[PBEsol] CuLa2CaSr (P4/mmm) (remark: without LO-TO splitting): top optical phonon = 208 cm⁻¹
[r²SCAN] AuLaSe2 (Pnnm) (remark: without LO-TO splitting): top optical phonon = 227 cm⁻¹
[r²SCAN] high-pressure clinoenstatite (MgSiO3) (C2/c), at p = 8 GPa (remark: without LO-TO splitting): top optical phonon = 1110 cm⁻¹ [measured: MgSiO3 (R-3) at ambient pressure: highest zone-centre phonon = 802 cm⁻¹ (powder, 293 K, Raman spectroscopy)]
[PET-MAD-S 1.6+D3(BJ) (machine-learned potential)] PtSnS2Se2 (C2/m), -1.6% [001] uniaxial strain (remark: without LO-TO splitting): top optical phonon = 326 cm⁻¹
[HSE06] Rh2PtSc (P4/mmm), at p = 10 GPa (remark: without LO-TO splitting): top optical phonon = 268 cm⁻¹
[PBEsol] TaVSi (P4/nmm) (remark: without LO-TO splitting): top optical phonon = 410 cm⁻¹
[PBEsol] AgPt4La (P-6m2) (remark: without LO-TO splitting): top optical phonon = 228 cm⁻¹
[MACE-MPA-0 (machine-learned potential)] In2GaAlP3As (Cm) (remark: without LO-TO splitting): top optical phonon = 382 cm⁻¹
[r²SCAN] Ru3Ti2Nb (P4/mmm), at the lattice parameters of ZrTi2Ru3 (remark: without LO-TO splitting): top optical phonon = 312 cm⁻¹
[PBEsol] ZrWO4 (Imm2), at the lattice parameters of WMoO4 (remark: without LO-TO splitting): top optical phonon = 973 cm⁻¹
[PBEsol] Al3OsMn2 (P4/mmm) (remark: without LO-TO splitting): top optical phonon = 362 cm⁻¹
[r²SCAN] LaBiAl2O6 (R3), +3% biaxial strain in the (0001) plane (remark: without LO-TO splitting): top optical phonon = 698 cm⁻¹
[r²SCAN] Zn2Pt2Rh2NbTi (C222) (remark: without LO-TO splitting): top optical phonon = 277 cm⁻¹
[PET-MAD-S 1.6 (machine-learned potential)] LiCu3 (Pmm2) (remark: without LO-TO splitting): top optical phonon = 436 cm⁻¹
[PBEsol] Zn2Pt2LaSr (P-3m1) (remark: without LO-TO splitting): top optical phonon = 193 cm⁻¹
[GFN1-xTB (tight binding)] In4P2AsSb (P3m1), at p = 4 GPa (remark: without LO-TO splitting): top optical phonon = 370 cm⁻¹